W2MoN3 [Cm], (0 1 0) slab, 4.3 Å film / r²SCAN+D3(BJ)-ATM (remark: doubtful: it includes the strain energy of another functional's geometry) / surface energy γ: 2.42 J m-2
YOI [P4/nmm], nanosheet, 2 layers / PBE+D3(BJ) / valence band maximum below the vacuum level: 6.24 eV
ordered Sn0.5Si0.5O2 [P2] / DFT-PBEsol / atomic volume: 14.9 Å³/atom
Mg2Cd2ZnHgO6 [Cm] / DFT-PBEsol / enthalpy of formation: -1.50 eV/atom
ordered RbCaAs0.5Sb0.5 [P4mm], strontium dopant on a rubidium site (Sr(Rb)) (next to 4 As, 4 Ca, 4 Rb and 2 Sb), under +1.5% of biaxial strain in the (001) plane, 1 in 8 / DFT-PBEsol / lattice parameter a: 5.292 angstrom / lattice parameter c: 7.997 angstrom / mean dopant–neighbour distance over the 14 closest atoms: 4.025 angstrom / ΔV/V (per-atom volumes): -0.649 %
β-FeB [Pnma], (010) surface, 4.4 Å film / DFT (r2SCAN) / N(E) within ~0.2 eV of EF: 0.541 states/eV per atom / degree of spin polarisation around EF: -46.77 % / largest single-site spin moment (m_max): 2.179 μB
ZrTiSi4 [Amm2] / PET-OMat-S (machine-learned potential) / atomic volume: 15.6 Å³/atom
bcc Fe / DFT (LDA) / magnetic moment per atom: 2.04 Bohr magnetons per atom; vs expt.: saturation moment per atom 2.2 μB (bcc)
ScZnInO4 [R3m], titanium dopant on a scandium site (Ti(Sc)), 1 in 4 / DFT-PBE (remark: doubtful) / total spin moment ms of the cell: 0.250 μB / largest single-site spin moment (m_max): 0.077 μB
α-quartz SiO2 [P3221], (0001) slab, 5.5 Å film / r²SCAN+D4 (remark: doubtful: it includes the strain energy of another functional's geometry) / surface energy γ: 2.65 J m-2; vs expt.: SiO2 (quartz, P3121): mean surface energy 0.78 J/m² (powder)
TiMoN2 [P-3m1] / DFT-PBEsol (remark: doubtful: it includes the strain energy of another functional's geometry) / enthalpy of formation: -1.20 eV/atom
B2NP [P3m1], germanium dopant on a phosphorus site (Ge(P)), 11.1% Ge / DFT-PBE / calculated energy gap between occupied and unoccupied states: 0.000 eV
TiCoNi2Al2 [Amm2], (010) surface, 4.0 Å film / DFT-PBEsol / calculated Eg: 0.00 eV
Ta2O5, (010) film, about 13 Å thick, with S for the outermost O / DFT-PBE / nearest-neighbor distance averaged over all atoms: 2.057 angstrom / separation of the outermost nuclei along the surface normal: 13.11 angstrom / distance from a substituted site to the nearest host atom in the film: 2.327 angstrom
ordered Sn0.125Ge0.875 [Amm2], neutral tin-on-germanium antisite (Sn(Ge)) (site 5 of 5), 32-atom cell, Sn-rich / DFT-PBE / formation energy: 0.02 eV
Na2Li2TeSe [R3m], (11-20) surface, 4.7 Å film / DFT-PBEsol / surface energy γ: 0.25 J m-2
NiAs-type CrSb [P63/mmc] / PET-OMat-S (machine-learned potential) / enthalpy of formation: 0.11 eV/atom; vs expt.: formation enthalpy -6 kJ/mol (give or take 0.028, at 298 K, by direct synthesis calorimetry)
MgHg2 [I4/mmm], (1 0 0) slab, 3.9 Å film / DFT-PBEsol (remark: doubtful: it includes the strain energy of another functional's geometry) / surface energy γ: 0.63 J m-2
Au2AgPd [P-6m2], (11-20) slab, 4.3 Å film / DFT-PBE / nearest-neighbor distance averaged over all atoms: 2.773 angstrom / height difference between the highest and lowest nuclei in the film: 2.871 angstrom / minimum nearest-neighbour distance: 2.614 angstrom
NbW2Mo2 [Fmmm] / DFT-PBEsol / N(E) within ~0.2 eV of EF: 0.493 states/eV per atom
ordered Zr0.5Ti0.5GeSi [C2] / DFT (r2SCAN) / N(E) within ~0.4 eV of EF: 0.329 states/eV per atom
Ti2CN [P-3m1], (10-10) slab, 7.8 Å film / DFT-PBE / N(E) within ~0.2 eV of EF: 0.662 states/eV per atom
Ga4Al3As7 [Cm], neutral vacant gallium site (Va(Ga)) (site 4 of 4), 42-atom cell / DFT-PBE / largest single-site spin moment (m_max): 0.116 μB
SrCuSb [P63/mmc] / DFT-PBE (remark: doubtful) / N(E) within ~0.4 eV of EF: 0.124 states/eV per atom